PrHfSbO6 [P312] / r²SCAN / V/N 14.2 A^3/atom
Mg3TeSe2 [Immm] / r²SCAN+rVV10 / bulk modulus K 61 GPa
Ho3Cu2Ga4 [P3m1] / r²SCAN / formation energy from the elements -0.62 eV/atom
LiCrSi2O6 [C2/c] / HSE06 with independent particles, at long wavelengths / long-wavelength birefringence in the independent-particle approximation with HSE06 bands 0.005 / HSE06 independent-particle refractive index in the long-wavelength limit 1.72
In2Se3 [Cc] / r²SCAN+rVV10 / G 15 GPa / Young's modulus 38 GPa
Ba2NpO5 [C2/c] / r²SCAN / formation energy from the elements -3.25 eV/atom
ZrSnTe [P4/nmm] / the Boltzmann equation for a metal (on r²SCAN's electron-phonon coupling, with PBEsol's spin-orbit correction) / electron MFP at 300 K (r²SCAN, incl. SOC correction if any) 14.0 nm / phonon-limited electrical resistivity at 300 K 37.16 uOhm cm / line resistivity at 8 nm linewidth and 300 K (square cross-section, r2SCAN with any spin-orbit coupling correction) 73.3 uOhm cm / electron Drude lifetime τD at T = 300 K from r2SCAN, with spin–orbit correction if any 35.9 fs / maximum-to-minimum directional resistivity ratio from r2SCAN with any spin-orbit coupling correction 9.20 / phonon-limited resistivity at 300 K along the most conductive direction (r2SCAN, with any spin-orbit correction) 26.12 uOhm cm
La2Bi4O9 [C2] / r²SCAN+rVV10 / formation energy from the elements -2.14 eV/atom
ZrGe2O6 [P-31m] / r²SCAN with independent particles and HSE06's gap, at 589 nm / birefringence at 589 nm (if below the direct band gap) 0.003 / refractive index at 589 nm (for photon energies below the direct gap) 2.01
Ga8Te [I4/mmm] / r²SCAN / density 6.36 g/cm3 / formation energy ΔEcp relative to the most competing phases 320 meV per atom / cohesive energy per atom 2.55 eV/atom / electronic DOS g(EF) 0.44 per eV per atom
ordered Mg2In2.5Ga0.5 [P-1] / r²SCAN / density 5.46 g/cm3 / formation energy ΔEcp relative to the most competing phases 40 meV per atom / cohesive energy per atom 2.26 eV/atom / electronic DOS g(EF) 0.37 per eV per atom
FeB-type HfSi / r²SCAN / root mean square Fermi velocity 5.49 10⁵ m/s / ħω_p,a 2.91 eV / Drude plasma frequency for E ∥ b 3.06 eV / c-axis plasma frequency 2.85 eV
Zr3In [P4/mmm] / r²SCAN+rVV10 / V/N 22.8 A^3/atom [experiment: Zr3In (Pm-3m): volume 22.18 Å³/atom (diffraction)]
monoclinic FeGe / r²SCAN / G 67 GPa / Young's modulus 168 GPa
Pt3Ge2 [Cmcm], (130) facet / r²SCAN / specific surface energy 1.03 J/m²
Y3InO6 [Cmc21] / Boltzmann equation in r²SCAN / relative coherence contribution to the lattice thermal conductivity at 300 K (BTE, r2SCAN) 12.78 % / anisotropy factor κ_lat(max)/κ_lat(min) at T = 300 K from the BTE with the r2SCAN meta-GGA 1.46 / lattice thermal conductivity along the least conductive direction at 300 K (r2SCAN) 3.12 W/m·K / average phonon broadening relative to mode frequency at 300 K from the BTE with the r2SCAN functional 2.15 % / r2SCAN BTE lattice thermal conductivity at 300 K, averaged over x, y and z 3.63 W/m·K